Simulation summary

formula; space group; case; theory; remark; result; lab value
InAlS3; C2/m, monoclinic; -; r2SCAN+D3(BJ); -; volume 23.1 Å³/atom; -
ZrRh2Au; P4/mmm, tetragonal; -; r2SCAN meta-GGA; without LO-TO splitting; top optical phonon 198 cm-1; -
CeCoGe3; I4mm; -; HSE06 hybrid DFT; -; calculated band gap 0.00 eV; band gap 0 eV (BaNiSn3 type, a metal, no gap)
Cu2MnZrS4; Fmm2, orthorhombic; -; DD-PBE0; -; calculated band gap 1.71 eV; -
ordered AlSI0.25Cl0.25Br0.5; P1, triclinic; -; HSE06+D3; -; mean distance from I to its nearest neighbour 2.459 Å; -
La3Bi6SbAs2; C2/m, monoclinic; biaxially strained by +0.5% in the (010) plane; r2SCAN+SOC; -; density of states within about 0.4 eV of the Fermi level 0.593 states/eV per atom; -
ordered CdS0.25Te0.75; Cm, monoclinic; -; PET-OMat-S (machine-learned potential); without LO-TO splitting; top optical phonon 241 cm-1; -
Pb3S2Se; Immm, orthorhombic; -; DFT (PBEsol); -; calculated band gap 0.16 eV; -
CuAlGaO4; Imma, orthorhombic; -; HSE06 hybrid DFT; -; net moment 0.14 μB/atom; -
2H-niobium disulfide; -; +2.4% (0001) biaxial strain, out-of-plane dimension fixed; r2SCAN+D3(BJ); without LO-TO splitting; top optical phonon 383 cm-1; unstrained NbS2 (3-layer polytype, R3m): highest zone-centre phonon 450 cm⁻¹ (Raman spectroscopy)
ordered InSb0.75P0.25; Cm, monoclinic; under uniaxial strain of +1% in the [001] direction; r2SCAN meta-GGA; -; lowest optical phonon at the zone centre (negative if imaginary) 30.87 cm⁻¹; -
ordered In0.25Ga0.75As0.5Sb0.5; Amm2, orthorhombic; -; HSE06 hybrid DFT; -; calculated smallest direct gap 0.291 eV; -
Cd3ZnTe3S; Pmm2; -1% uniaxial strain along [001]; HSE06 hybrid DFT; -; lowest optical phonon at the zone centre (negative if imaginary) 34.49 cm⁻¹; -
NaRhS2; P-3m1, trigonal; -; r2SCAN meta-GGA; -; volume 17.7 Å³/atom; -
CdZn4O5; I4/mmm; on the lattice of MgZn4O5; OFR2; doubtful: the gap is so narrow that the bands may be crossed or inverted; calculated smallest direct gap 2.321 eV; -
YGaO2Se; P4mm; -; HSE06 hybrid DFT; -; calculated band gap 2.10 eV; -
aluminum monotelluride; Fm-3m, cubic; -; LDA+SOC; -; "density of states within about 0.2 eV of the Fermi level 0.454 states/eV per atom; mean Fermi velocity 9.656 10⁵ m/s"; -
Zn4SSe2Te; R3m; -; PET-OMat-S (machine-learned potential); -; "shear modulus (Hill average) 26.40 GPa; Young's modulus (Hill average) 68.02 GPa; elastic constant C11 93.90 GPa; elastic constant C12 34.62 GPa; elastic constant C13 30.20 GPa; elastic constant C33 104.3 GPa"; -
HfPtO4; I4_1md, tetragonal; -; HSE06 hybrid DFT; -; calculated band gap 2.84 eV; -
VRuIr2O8; Immm, orthorhombic; -; PET-OMat-S (machine-learned potential); -; elastic Debye temperature 513.8 K; -
ScSbO4; Cmmm, orthorhombic; under uniaxial strain of -1.6% in the [010] direction; PET-OMat-S+D3(BJ) (machine-learned potential); -; volume 11.9 Å³/atom; -
BaScSe2F; P4/mmm; -; DFT (PBEsol); -; "elastic constant C13 28.36 GPa; elastic constant C33 154.2 GPa; elastic constant C44 34.70 GPa; Poisson's ratio (Hill average) 0.245; longitudinal speed of sound in a polycrystal 4.869 km/s; transverse speed of sound in a polycrystal 2.831 km/s"; -
VAuGa; P-62m, hexagonal; constrained to the VIrGa lattice; BEEF-vdW; -; net moment 0.47 μB/atom; -
MgScCu; P-62m, hexagonal; -; MACE-MPA-0 (machine-learned potential); -; bulk modulus 64 GPa; -
NiAgBi2; P-3m1, trigonal; -; PET-OMat-S (machine-learned potential); -; volume 23.2 Å³/atom; -
ordered HfIn0.5Al0.5; I-4m2, tetragonal; -; r2SCAN meta-GGA; -; "resistivity times mean free path, ρλ (in the basal plane) 37.97 10⁻¹⁶ Ω m²; resistivity times mean free path, ρλ (along c) 21.87 10⁻¹⁶ Ω m²"; -
CaSi2O5; C2/c, monoclinic; constrained to the CaGe2O5 lattice; HSE06 hybrid DFT; -; calculated band gap 5.51 eV; -
Ta2CoAl3; R-3m, rhombohedral; -; TM; -; energy of formation -0.42 eV/atom; -
IrAl; P3m1, trigonal; -; r2SCAN meta-GGA; -; "density 12.71 g/cm³; mean distance to the nearest neighbour 2.535 Å; lattice constant a 2.826 Å; lattice constant c 12.42 Å; mean distance from the Ir site to its 12 nearest neighbours 2.736 Å"; IrAl (Pm-3m): density 13.709 g/cm³ (X-ray)
chalcostibite copper antimony disulfide; -; under uniaxial strain of +2.4% in the [100] direction; DFT (PBEsol); -; volume 20.3 Å³/atom; unstrained CuSbS2 (Pnma): volume 20.70 Å³/atom (diffraction)
CdAlAsSe; R3m, rhombohedral; -; r2SCAN-L; -; volume 25.5 Å³/atom; -
Cd2Hg2SSeTe2; Amm2; -; PET-OMAD-S (machine-learned potential); -; bulk modulus 46 GPa; -